DFT results

monoclinic CdMgZnSSe2 [Cc, No. 9], +0.75% uniaxial deformation along [010] | r2SCAN meta-GGA | lattice constant a: 7.116 Å | lattice constant b: 12.42 Å | lattice constant c: 7.104 Å | density: 4.388 g/cm³ | mean distance to the nearest neighbour: 2.435 Å | shortest distance from Zn to its first shell of neighbours: 2.341 Å
body-centered cubic Ta, under uniaxial strain of +2% in the [001] direction, other dimensions fixed | r2SCAN meta-GGA | resistivity times mean free path, ρλ (in the basal plane): 4.363 10⁻¹⁶ Ω m² | resistivity times mean free path, ρλ (along c): 4.581 10⁻¹⁶ Ω m² | energy relative to the unstrained cell: 5.407 meV/atom | uniaxial stress, positive in tension: 4.937 GPa
trigonal InAuNiSn [P3m1, No. 156], ε_biax = +0.75% in the (11-20) plane | PET-OMat-S (machine-learned potential) | energy relative to the unstrained cell: 0.839 meV/atom | mean in-plane stress, positive in tension: 0.852 GPa
cubic ZrPtGe [F-43m, No. 216], ε_biax = -1.5% in the (001) plane | PET-OMat-S (machine-learned potential) | volume: 19.7 Å³/atom; vs experimental value: unstrained ZrPtGe (Pnma): volume = 16.91 Å³/atom (295 K, diffraction)